formula & space group & case & lab value & theory & volume per atom [Å³/atom] \\
\hline
scheelite-type samarium arsenate & - & -2.4% uniaxial deformation along [100] & - & MACE-MPA-0 (machine-learned potential) & 13 \\
ordered Sn$_{0.75}$Si$_{0.25}$O$_{2}$ & Cmmm & +2% uniaxial deformation along [001] & - & DFT (PBE) & 11 \\
K$_{2}$TaNbO$_{6}$ & P-31c & - & - & DFT (PBE) & 16 \\
CSi3 & R3m & - & - & GFN1-xTB (tight binding) & 16 \\
arsenic (As) & Pm-3m & - & As (R-3m): volume 21.30 Å³/atom (4 K, diffraction) & AM05 & 19 \\
Ti3P-type Nb$_{3}$Si & - & - & volume 16.95 Å³/atom (diffraction) & DFT (PBEsol) & 17 \\
ZrTiCo$_{2}$Bi$_{2}$ & P-4m2 & - & - & BLYP & 20 \\
zirconium tetrachloride (ZrCl$_{4}$) & P2/c & - & volume 27.82 Å³/atom (diffraction) & optB88-vdW & 26 \\